Computed values

In experiments on CrCl3 (C2/m), a = 5.958, b = 10.333, c = 6.11 Å (powder X-ray diffraction with Si standard, on the paper's own axes). According to revPBE, monoclinic CrCl3 (remark: it relaxed far from the starting structure) has a lattice constant a of 6.158 Å, a lattice constant b of 10.666 Å, a lattice parameter c of 8.199 Å and a unit cell parameter beta of 104.36 °. As measured, RbH3Se2O6 (P212121) has an optical gap of 4.84 eV (single crystal, 293 K, optical absorption edge). According to B3LYP, RbH3Se2O6 [P212121] (structure from r2SCAN relaxation) has a calculated E_g (direct) of 6.07 eV. Experimentally, NaInO2 (R-3m) has an optical gap of 3.85 eV (from a Tauc plot, at an unstated temperature, by diffuse reflectance, on a powder). At the TASK level, NaInO2 [R-3m] (on the r2SCAN structure) shows a calculated E_gap of 3.94 eV. As measured, BaGe2 (I41/amd) has a volume of 27.93 Å³/atom (diffraction). According to PBE+D3, ThSi2-type BaGe2 has a mean atomic volume of 27.5 Å3/atom. Experiment gives NiKF3 (Pm-3m) a shear modulus of 45.6 GPa (perovskite, 298 K, Hill average of measured single-crystal constants, ultrasonic pulse) and a Poisson's ratio of 0.273 (perovskite, 298 K, Hill average of measured single-crystal constants, ultrasonic pulse). At the r2SCAN+D3 level, cubic perovskite NiKF3 shows a G (polycrystalline average) of 48.1 GPa, an E_iso of 123 GPa, a polycrystalline Poisson's ratio ν of 0.278, a c11 of 178 GPa, a c12 of 49.3 GPa and a c13 of 49.3 GPa. At the r2SCAN0 level, pyrochlore Zr2Nd2O7 (remark: without LO-TO splitting) shows a maximum zone-center phonon frequency (no LO-TO splitting) of 777 cm^-1. Experiment gives NaAsS2 (P21/c) a band gap of 2.23 eV. According to QSGW, NaAsS2 [P21/c] (structure from r2SCAN relaxation) has a calculated E_gap of 3.03 eV. At the LDA level, SiB6 [Pm-3m] (remark: from a calculation that gave no moduli) shows a c11 of 434 GPa, a c12 of 25.4 GPa, a c13 of 25.4 GPa, a c33 of 434 GPa, a c44 of -11.6 GPa and a c66 of -11.6 GPa. According to PBE0, Ba3V2O8 [R-3m] (remark: the highest of several in any direction) has a longitudinal-optical (LO) phonon frequency at the Brillouin zone center of 962 cm^-1. As measured, Mo3Sb7 (Im-3m) has a = 9.569 Å (Guinier X-ray powder diffraction). At the LAK level, Mo3Sb7 [Im-3m] shows a lattice constant a of 9.766 Å. At the PBE+D3 level, Fe2B2O5 [P-1] (remark: D3 may have made this false) shows an E_form of -1.75 eV per atom. Measurements on FeDyO3 (Pnma) find a formation enthalpy of -1370 kJ/mol, or -2.839 eV/atom (298.15 K, solid-state electrochemical cells and DSC). At the r2SCANh level, FeDyO3 orthoferrite shows an E_form of -2.93 eV per atom. At the revPBE level, Cu3CdTi4O12 [Im-3] shows a spin moment per Cu atom of 0.56 Bohr magnetons. Experiment gives SnTe (Fm-3m) a shear modulus of 20.8 GPa (isotropic average of measured elastic constants), a Young's modulus of 51.2 GPa (ultrasonic pulse echo), a Poisson's ratio of 0.3 (ultrasonic pulse echo), a C11 of 109.3 GPa (298 K) and a C12 of 7.5 GPa (298 K). At the r2SCAN0 level, rock-salt SnTe [Fm-3m] shows a G (polycrystalline average) of 32.5 GPa, an E_iso of 79.1 GPa, a polycrystalline Poisson's ratio ν of 0.217, a c11 of 133 GPa, a c12 of 3.2 GPa and a c13 of 3.2 GPa. Measurements on PbF2 (Fm-3m) find a band gap of 5.0 eV (CaF2 type, approximate). According to rev-vdW-DF2, PbF2 [Fm-3m] has a calculated E_g (direct) of 4.56 eV. As measured, AlAs (F-43m) has a formation enthalpy of -116.3 kJ/mol (cubic, 298 K). According to RPA, zinc-blende AlAs [F-43m] (on the r2SCAN structure) (remark: from grey As) has an E_form of -0.67 eV per atom. As measured, PbCsBr3 (Pnma) has a volume of 39.66 Å³/atom (293 K, diffraction). According to SCAN, orthorhombic PbCsBr3 [Pnma] has a mean atomic volume of 40.0 Å3/atom. At the HSE06, corrected for spin-orbit coupling level, yellow-phase SnCsI3 [Pnma] shows a calculated E_gap of 2.55 eV. Measurements on CuI (F-43m) find a band gap of 3.1 eV (zincblende). At the DD-RSH-CAM with spin-orbit coupling level, γ-CuI [F-43m] (r2SCAN+rVV10 optimized structure) shows a calculated E_g (direct) of 3.61 eV. According to rev-vdW-DF2, GaBr3 [P21/c] has a lattice constant a of 8.883 Å, a lattice constant b of 5.554 Å, a lattice parameter c of 10.941 Å and a unit cell parameter beta of 107.63 °. In the lab, CdTe (F-43m) shows a volume of 34.01 Å³/atom (diffraction). At the revPBE+D3 level, zinc-blende CdTe [F-43m] shows a mean atomic volume of 34.1 Å3/atom. At the GGA-PBEsol level, CaC2-type LuC2 [I4/mmm] shows a mean atomic volume of 12.3 Å3/atom. According to AM05, Heusler MnRu2Si [Fm-3m] has a spin moment per Mn atom of 2.85 Bohr magnetons. As measured, GeO2 (P3121) has a formation enthalpy of -550 kJ/mol (298 K, thermochemical tables). According to GGA-PBEsol, alpha-quartz GeO2 has an E_form of -1.66 eV per atom.